Q: What does PBE+U give for VFePt2O6 (C2/c)?
A: The average volume per atom is 11.6 Å³/atom.

Q: What does DFT-r2SCAN give for Al2B2N3Sb (P3m1) (P = 15 GPa)?
A: The near-Fermi-level density of states (DOS, window half-width ≈ 0.2 eV) is 0.147 states/eV per atom.

Q: What does DFT-PBEsol give for InLi3 (Fm-3m)?
A: The mass density is 3.151 g cm⁻³, the mean distance to the closest neighbouring atom is 2.853 Å, the length of lattice vector a is 6.588 Å and the ⟨d⟩ from the In site to its 8 NNs is 2.853 Å.

Task: estimate the PBE+D3(BJ) result for NbBiSe2Te2 (P-6m2).
Answer: average volume per atom 25.0 Å³/atom

Q: What does optB88-vdW give for PtS2 (P-3m1)?
A: The computed minimum direct band gap is 0.746 eV.

Task: estimate the HSEsol result for Zr2LaNaO6 (Cmmm).
Answer: computed minimum direct band gap 4.443 eV

Task: estimate the WC result for CoTi (Pm-3m) (P = 12 GPa) (remark: doubtful).
Answer: largest local spin magnetic moment μ_spin 0.499 μ_B

As measured, InGd (Pm-3m) has a = 3.83 Å (CsCl type, X-ray diffraction).
Task: estimate the DFT-PBEsol result for InGd (Pm-3m).
Answer: mass density 8.606 g cm⁻³, mean distance to the closest neighbouring atom 3.243 Å, length of lattice vector a 3.744 Å and ⟨d⟩ from the Gd site to its 8 NNs 3.243 Å

Q: What does DFT (LDA) give for CsCl-type NaCl?
A: The CBM effective mass is 0.35 mₑ.

Task: estimate the DFT-PBEsol result for La2S2Te (I4/mmm) (remark: without LO-TO splitting).
Answer: highest phonon wavenumber at q = 0 (without LO–TO splitting) 309 cm⁻¹

Task: estimate the GW (G0W0 from PBEsol) result for SnGeSe2 (Pmc2_1) (under biaxial strain of -0.75% in the (001) plane).
Answer: computed bandgap 0.73 eV

Task: estimate the DFT-PBE result for Ni3CoSi4 (Pm) (P = 8 GPa).
Answer: longest center-to-vertex distance in the Si coordination polyhedron 2.626 Å and volume change -4.200 %

Experiment gives LaTe (Fm-3m) a volume of 33.11 Å³/atom (diffraction).
Q: What does WC give for rock-salt LaTe?
A: The average volume per atom is 32.7 Å³/atom.

Task: estimate the DFT-PBEsol result for Al2Ga4P5As (Pmm2) (-1.5% [010] uniaxial strain, lateral dimensions fixed).
Answer: mean distance to the closest neighbouring atom 2.354 Å, shortest Ga–X distance (X in the first shell) 2.345 Å and longest center-to-vertex distance in the Ga coordination polyhedron 2.408 Å

Q: What does CHGNet 0.3.0 (machine-learned potential) give for LuIn3 (Pm-3m) (-1.2% biaxial strain in the (001) plane)?
A: The strain-induced change in total energy is 0.373 meV per atom and the average in-plane stress (tensile positive) is -0.212 GPa.

Experiment gives unstrained Al0.25Ga0.25In0.5P (alloy, F-43m) a band gap of 2.25 eV (disordered alloy, at direct-indirect crossover composition).
Q: What does DFT (LDA) give for In2GaAlP4 (Cm) (-3% biaxial strain in the (001) plane, other dimensions held)?
A: The computed bandgap is 1.21 eV.

Task: estimate the SevenNet-0 (machine-learned potential) result for PbC2SiO8 (P3m1).
Answer: E_form -0.85 eV per atom

Experimentally, unstrained Ni (fcc, Fm-3m) has an ordered moment of 0.6 μB (for Ni, 0 K, neutron diffraction).
Task: estimate the RPBE result for γ-Ni (+1.6% [001] uniaxial strain, lateral dimensions fixed).
Answer: near-Fermi-level density of states (DOS, window half-width ≈ 0.2 eV) 1.695 states/eV per atom, average v_F 2.759 10⁵ m/s, spin polarization near the Fermi level -80.46 % and largest local spin magnetic moment μ_spin 0.651 μ_B

Q: What does DFT-PBEsol give for Ni4MgSrO8 (I-4m2) (ferromagnetic (110) planes stacked antiferromagnetically)?
A: The largest local spin magnetic moment μ_spin is 0.482 μ_B and the total energy minus that of the run with ferromagnetic starting moments is -95.09 meV per Ni atom.

Q: What does revPBE give for CuInO (Cmme) (remark: doubtful: it relaxed to a cell whose proportions differ from the given one's by over 8%)?
A: The near-Fermi-level density of states (DOS, window half-width ≈ 0.2 eV) is 0.078 states/eV per atom.

Task: estimate the DFT-r2SCAN result for a freestanding sheet of ReMoV2S8 (ΔL/L_0 = +4.5% along the in-plane direction orthogonal to a shortest lattice vector, other dimensions clamped).
Answer: work function 5.93 eV

Task: estimate the DFT-PBE result for quartz-type GaAsO4.
Answer: CBM effective mass 0.44 mₑ

Task: estimate the MACE-MPA-0 (machine-learned potential) result for Zn4MgO5 (R3m) (under biaxial strain of +3% in the (0001) plane).
Answer: strain-induced change in total energy 15.76 meV per atom and average in-plane stress (tensile positive) 6.574 GPa

Q: What does DFT-PBE give for YInSc2N4 (Cmmm) (remark: doubtful)?
A: The static ε_r is 131.1.

Task: estimate the rev-vdW-DF2 result for Ge2BiSbTe5 (R3m) (under biaxial strain of -0.5% in the (0001) plane).
Answer: length of lattice vector a 4.239 Å, mass density 6.625 g cm⁻³, mean distance to the closest neighbouring atom 2.968 Å, shortest Ge–X distance (X in the first shell) 2.832 Å, longest center-to-vertex distance in the Ge coordination polyhedron 2.841 Å and out-of-plane strain normal to (0001) 0.347 %

Task: estimate the DFT-PBEsol result for Zn2AsI (P-6m2) (P = 1 GPa).
Answer: volume change -1.754 %

Task: estimate the DFT-PBE result for MnSr2As2 (Cmcm).
Answer: length of lattice vector a 6.995 Å, unit cell dimension b 14.41 Å and c-axis length 5.094 Å

Q: What does DFT (LDA) give for SiGe (P3m1) (P = 4 GPa)?
A: The softest optical mode frequency at q = 0 (negative if unstable) is 55.29 cm⁻¹.

Q: What does DFT-PBEsol give for NiPdGe2 (P2_1/m) (under biaxial strain of +1% in the (001) plane)?
A: The length of lattice vector a is 5.615 Å, the unit cell dimension b is 3.521 Å, the c-axis length is 5.917 Å, the mass density is 8.812 g cm⁻³, the mean distance to the closest neighbouring atom is 2.394 Å and the shortest Ni–X distance (X in the first shell) is 2.331 Å.

Q: What does DFT (LDA) give for TiZrBa2O6 (P4/mmm) (+1.2% [100] uniaxial strain)?
A: The strain-induced change in total energy is 1.560 meV per atom and the applied uniaxial stress (σ > 0 for tension) is 3.296 GPa.

Q: What does MACE-MPA-0 (machine-learned potential) give for Al2Ni7Ge2 (P-6m2) (under biaxial strain of -1.5% in the (0001) plane)?
A: The average volume per atom is 12.2 Å³/atom.

Experiment gives SnSrO3 (Pnma) a volume of 13.13 Å³/atom (diffraction).
Q: What does MACE-MPA-0+D3(BJ) (machine-learned potential) give for SnSrO3 (Imma)?
A: The average volume per atom is 13.5 Å³/atom.